Simulation summary

## CaBiSe2Br [C2/m, no. 12], +1.5% (001) biaxial strain, out-of-plane dimension fixed
PBEsol results
electron effective mass: 0.26 m_0

## WMoO6, sheet, +0.8% biaxial strain in its plane
HSE12s results
electron effective mass: 0.58 m_0

## K2NaLaF6 [I4/m]
r²SCAN results
electron effective mass: 0.57 m_0

## CaTiO3 [I4/m, no. 87], constrained to the PbTiO3 lattice
PBEsol results
remark: doubtful
electron effective mass: 1.51 m_0

## InGaP2 [P3m1, no. 156], +1.5% (0001) biaxial strain, out-of-plane dimension fixed
vdW-DF-cx results
electron effective mass: 0.07 m_0
measured: InGaP2 (alloy, F-43m): electron mass 0.092 m_e (film, optically detected cyclotron resonance)

## SnZr2S3Se3 [R3, no. 146]
r²SCAN+D3(BJ) results
electron effective mass: 0.56 m_0

## SbAlAs2 [P3m1, no. 156]
TASK results
electron effective mass: 0.31 m_0

## CuCd2GaS4 [I-42m, no. 121], uniaxially strained by -1.5% along [001], zero transverse strain
HSE06 results
electron effective mass: 0.18 m_0

## MgPb4SSe4 [I4/m, no. 87], ε_biax = +1% in the (001) plane
PBEsol results
electron effective mass: 0.19 m_0

## Cd4GeSiO8 [P2/m, no. 10], ε_biax = +1.6% in the (010) plane
PBEsol results
electron effective mass: 0.16 m_0

## SnGe3Se3Te [Pm], +3.38% shear strain between [010] and [100]
LDA results
remark: doubtful: the gap is so narrow that the bands may be inverted
electron effective mass: 0.15 m_0

## CH7F5N6O2S [P-1]
HSE06+D3(BJ) results
electron effective mass: 6.28 m_0

## C12H18Cd2Cl4N6Te2 [P-1, no. 2]
PBEsol+D3(BJ) results
remark: doubtful
electron effective mass: 4.98 m_0

## ScGa2AlN4 [Pm], at 4 GPa
r²SCAN results
electron effective mass: 0.29 m_0

## Ca2ZrSnS6 [P21/c, no. 14], ε_biax = -0.8% in the (001) plane
PBEsol results
electron effective mass: 0.52 m_0

## Li2HSbS4 [P1, no. 1]
GAM results
remark: doubtful
electron effective mass: 1.03 m_0

## Ca2GeO4 [P21/c, no. 14]
PBEsol results
electron effective mass: 0.43 m_0

## K3RbHgP2 [R3m]
r²SCAN results
electron effective mass: 0.31 m_0

## Hf3PtS7Se [P3m1]
SCAN results
electron effective mass: 0.60 m_0

## NbVO5 [P4/nmm, no. 129], uniaxial strain ε = +2% along [001]
r²SCAN results
remark: doubtful
electron effective mass: 0.98 m_0

## C6F8O4 [P-1], +3% uniaxial strain along [100]
rVV10 results
remark: doubtful
electron effective mass: 6.16 m_0

## HfSSe [C2/m, no. 12], at 3 GPa
vdW-DF2 results
electron effective mass: 0.49 m_0

## C24H28N2O4 [C2/c, no. 15]
vdW-DF-cx results
electron effective mass: 1.85 m_0

## Ba3Mg2Cu2As4 [P-3m1, no. 164], uniaxially strained by +2% along [11-20], zero transverse strain
PBEsol results
remark: doubtful: the gap is so narrow that the bands may be inverted
electron effective mass: 0.59 m_0

## Ga3Al4BN8 [P3m1, no. 156]
r²SCAN results
electron effective mass: 0.34 m_0

## CaAl2ZrO6 [P4/mmm, no. 123], constrained to the SrAl2ZrO6 lattice
mBJ results
electron effective mass: 0.83 m_0

## CO2 [C2/c, no. 15], at 1.5 GPa
LDA results
electron effective mass: 0.71 m_0

## C10H8N2 [P21/c, no. 14], uniaxial strain ε = +3% along [001]
r²SCAN+D3(BJ) results
electron effective mass: 4.25 m_0

## GaAl4B3N8 [P3m1, no. 156]
rev-vdW-DF2 results
electron effective mass: 0.79 m_0

## CSe2 [P42/mnm], at 4.5 GPa
LDA results
electron effective mass: 0.48 m_0

## CdBi2S4 [R-3m, no. 166], uniaxial strain ε = +1.5% along [1-100]
PBEsol+D3(BJ) results
electron effective mass: 0.22 m_0

## corundum-type Mg4Ta2O9 [P-3c1, no. 165], ε_biax = -1% in the (11-20) plane
PBEsol results
electron effective mass: 1.04 m_0